Simulation summary

| Crystal | Space group | Theory | Result | experiment |
|---|---|---|---|---|
| ceria (CeO2) | Fm-3m | r2SCAN, quasi-harmonic to first order | mean linear thermal expansion coefficient at 300 K from r2SCAN 10.6 ppm/°C; r²SCAN mean coefficient of linear thermal expansion (CLTE) between 300 and 1000 K 11.8 ppm/°C; mode-averaged Grüneisen parameter at 300 K calculated with the r²SCAN functional 2.34; isochoric temperature derivative of pressure at 300 K from r2SCAN 5.97 MPa/K | linear thermal expansion coefficient 11.58 10⁻⁶/K (fluorite, 298 to 1173 K) |
| orthorhombic CsPbCl3 | Pnma | r2SCAN+rVV10, quasi-harmonic to first order | mean linear thermal expansion coefficient at 300 K from r2SCAN 28.3 ppm/°C; mode-averaged Grüneisen parameter at 300 K calculated with the r²SCAN functional 1.64; isochoric temperature derivative of pressure at 300 K from r2SCAN 1.92 MPa/K | linear thermal expansion coefficient 42 10⁻⁶/K (295 K); CsPbCl3 (cubic perovskite, Pm-3m): Grüneisen parameter 1.526 (323 K, thermodynamic, pulse ultrasonic elastic constants) |
| hexagonal lanthanum sesquioxide | - | r2SCAN, quasi-harmonic to first order | mean linear thermal expansion coefficient at 300 K from r2SCAN 13.2 ppm/°C; r²SCAN mean coefficient of linear thermal expansion (CLTE) between 300 and 1000 K 14.1 ppm/°C; mode-averaged Grüneisen parameter at 300 K calculated with the r²SCAN functional 2.08 | linear thermal expansion coefficient 11.9 10⁻⁶/K (hexagonal) |
| LiVF3 | R32 | r2SCAN+rVV10, quasi-harmonic to first order | mean linear thermal expansion coefficient at 300 K from r2SCAN 20.7 ppm/°C; mode-averaged Grüneisen parameter at 300 K calculated with the r²SCAN functional 1.34 | - |